Compound	Space group	Case	Theory	Remark	Result	measured
Ga1 In1 O6 Sc2	R3	-2.4% [112̄0] uniaxial strain	MACE-MPA-0 (machine-learned potential)	-	strain energy per atom 4.158 meV per atom; tension-positive uniaxial stress -4.607 GPa	-
CdZn2S3	P3m1	+1.6% biaxial strain in the (0001) plane	Stillinger-Weber (force field)	-	strain energy per atom 5.131 meV per atom; average in-plane stress (tensile positive) 2.412 GPa	-
Al1 Ga1 O3	R3m	-	MACE-MPA-0 (machine-learned potential)	without LO-TO splitting	highest-frequency Γ mode without LO–TO splitting 731 cm-1	-
P4 Si3	P6₃	-	r2SCAN+D3(BJ)	-	effective mass of electrons 0.49 m0	-
MgGeO₃ (magnesium metagermanate)	I4/mcm	-	LAK	-	effective mass of electrons 0.32 m0	-
MnPt2Ni9	P-3m1	-	SevenNet-l3i5 (machine-learned potential)	-	min. optical phonon freq. at Γ (imag. as negative) 76.52 cm-1	-
SnGeO4	I-4	on the lattice of SnSiO4	revPBE	-	effective mass of electrons 0.56 m0	-
Ba1 Bi2 Ru1	I4/mmm	-	r2SCAN meta-GGA	doubtful: it includes the strain energy of another functional's geometry	formation energy -0.38 eV atom⁻¹	-
Ge2 S1 Se3 Sn2	Pm	-	r2SCAN+rVV10	-	hole effective mass (harmonic mean over directions) 0.572 m0	-
AuAlSe2	Pmn21	+2.4% uniaxial strain along [100]	PBE+D3(BJ)	doubtful: the k-points may have missed a band edge, or a crossing of bands	effective mass of electrons 0.44 m0	-
ordered Hf₀.₅Zr₀.₅Se₂	P4̄m2	-	PET-OMAD-S (machine-learned potential)	-	volume per atom 23.2 Å^3/atom	-
Co3 Cu3 Nb1 V1	P4̄m2	-	DFT (PBEsol)	-	calculated electronic band gap 0.00 eV	-
ordered Hg₀.₃₇₅Zn₀.₆₂₅S	P3m1	(0001) in-plane biaxial strain of +2%	Stillinger-Weber (force field)	-	strain energy per atom 7.426 meV per atom; average in-plane stress (tensile positive) 2.729 GPa	-
TaNb2BiO10	Amm2	-	r2SCAN meta-GGA	-	effective mass of electrons 1.07 m0	-
Al2 Mn1 Ni3	I4/mmm	ordered I4/mmm structure with 67% unlike-atom pairs	LAK	-	density of states within about 0.4 eV of the Fermi energy 0.519 states/eV per atom; spin polarisation in the vicinity of the Fermi level -38.92 %; largest on-site spin moment 3.777 μB	-
HfSnSi2O8	Pm	+1% biaxial strain in the (001) plane	HSE06@PBE	-	calculated electronic band gap 4.26 eV	-
SnS2	-	sheet	DFT (PBE)	-	valence band maximum below the vacuum level 7.13 eV	-
WSe₃ (tungsten triselenide)	P4/nmm	-	DFT (PBE)	doubtful	density of states within about 0.2 eV of the Fermi energy 0.319 states/eV per atom	-
Ag1 Al1	P6̄m2	+0.8% [0001] uniaxial strain	DFT (PBE)	doubtful	strain energy per atom 0.519 meV per atom	-
Au1 Br6 In1 Rb2	Fm3̄m	-	PET-OMAD-S (machine-learned potential)	-	min. optical phonon freq. at Γ (imag. as negative) -25.11 cm-1	-
AgGaTe₂ (silver gallium ditelluride)	I4̄2d	-	r2SCAN meta-GGA	doubtful	volume per atom 30.7 Å^3/atom	volume 29.51 Å³/atom (diffraction)
rocksalt lithium chloride	Fm3̄m	-	PET-OMAD-S+D3(BJ) (machine-learned potential)	-	volume per atom 15.4 Å^3/atom	volume 17.00 Å³/atom (diffraction)
Ca1 O6 Pb1 Sn2	P4/mmm	keeping the CaPbTi₂O₆ lattice	DFT (PBEsol)	-	calculated electronic band gap 3.32 eV	-
C1 Li1	Immm	(001) in-plane biaxial strain of -1.2%	PBE+D3	-	volume per atom 11.3 Å^3/atom	unstrained C1 Li1 (Immm): volume 11.99 Å³/atom (diffraction)